B2 RhIn
functional: OFR2
volume: 16 Å^3/atom
experimental value: volume = 16.32 Å³/atom (diffraction)

cubic Mo$_{3}$Cd (No. 223)
functional: BLYP
computed VBM–CBM gap: 0.0 eV

tetragonal rutile SnO$_{2}$
functional: HSE06
C$_{44}$: 100.8 GPa
polycrystalline Poisson's ratio ν (Hill average): 0.293
polycrystalline longitudinal elastic wave velocity v$_{l}$: 7.046 km/s
transverse sound velocity v$_{t}$ of the polycrystalline aggregate: 3.809 km/s
elastic-constant Debye temperature T$_{D}$: 552.0 K
experimental value: C44 = 103.1 GPa (cassiterite (rutile structure), 298 K), Poisson's ratio = 0.29 (298 K), longitudinal speed of sound = 6.91 km/s (polycrystal, ultrasonic), transverse speed of sound = 3.75 km/s (rutile, polycrystal), Debye temperature = 554.8 K (rutile, 298 K, from elastic constants, Hill average of measured single-crystal constants)

monoclinic BaSrSe4Te2 (P2_1), superlattice, 2/2 stacking
functional: PBEsol
computed VBM–CBM gap: 0.9 eV

monoclinic VPdIr$_{4}$ (No. 12)
functional: r²SCAN+SOC
mean density of states in a window of roughly ±0.4 eV centred on E$_{F}$: 0.983 states/eV per atom

tetragonal Rb$_{2}$MnBr$_{2}$Cl$_{2}$ (No. 139), 1 + 1 superlattice
functional: HSE06
remark: not the ground state
maximum site-projected spin moment: 4.603 Bohr magnetons

cubic Fe$_{6}$AlCd (No. 200), 1 + 1 superlattice
functional: r²SCAN
formation enthalpy: 0.1 eV per atom

MgZnO2 (P4/mmm), 3 + 3 superlattice
functional: PBEsol
volume: 10 Å^3/atom